According to HSE06, Fr2LiIr(CN)6 in Fm-3m has a computed min. direct gap of 6.89 eV. At the HSE06 level, half-Heusler YNiBi in F-43m shows a computed min. direct gap of 1.19 eV. At the HSE06 level, cubic ordered Cs0.5Na0.5Cl in Fm-3m shows a computed min. direct gap of 5.63 eV. At the HSEsol level, monoclinic RbAuI3 in C2/m shows a computed min. direct gap of 1.39 eV, a ρ of 5.46 g cm⁻³ and a ΔE vs. competing phases of -25 meV per atom. At the r2SCAN0 level, tetragonal Li5BrF4 in I4/m shows a computed min. direct gap of 9.47 eV, a ρ of 2.89 g cm⁻³ and a ΔE vs. competing phases of 183 meV per atom. According to r2SCAN, orthorhombic KNa2BO3 in Pmmn has a computed min. direct gap of 3.50 eV. At the r2SCAN level, orthorhombic Rb3AuO in Cmcm (non-spin-polarized) shows a computed min. direct gap of 0.72 eV. According to HSE06, tetragonal Mg2RhH5 in P4/nmm has a computed min. direct gap of 2.52 eV. At the r2SCAN+U level, KNaNi2O4 in Cmcm shows a computed min. direct gap of 1.04 eV. According to r2SCAN+U, trigonal Ba3NiTa2O9 in P-3m1 has a computed min. direct gap of 4.09 eV. At the r2SCANh level, BaPb2TeO6 in R-3 shows a computed min. direct gap of 4.41 eV, a ρ of 7.77 g cm⁻³ and a ΔE vs. competing phases of 40 meV per atom. At the HSE06 level, monoclinic Rb2PbMgBr6 in C2/m shows a computed min. direct gap of 4.18 eV. At the PBE level, trigonal BaPb2F6 in P-3m1 shows a computed min. direct gap of 5.05 eV. At the HSE06 level, trigonal CaHgI3 in P-31m shows a computed min. direct gap of 1.39 eV. At the r2SCAN level, tetragonal RaIn2Po4 in I422 shows a computed min. direct gap of 1.14 eV. At the HSE06 level, beta-GaO(OH) shows a computed min. direct gap of 4.95 eV. In the lab, GaO(OH) (Pnma) shows a band gap of 5.27 eV (film).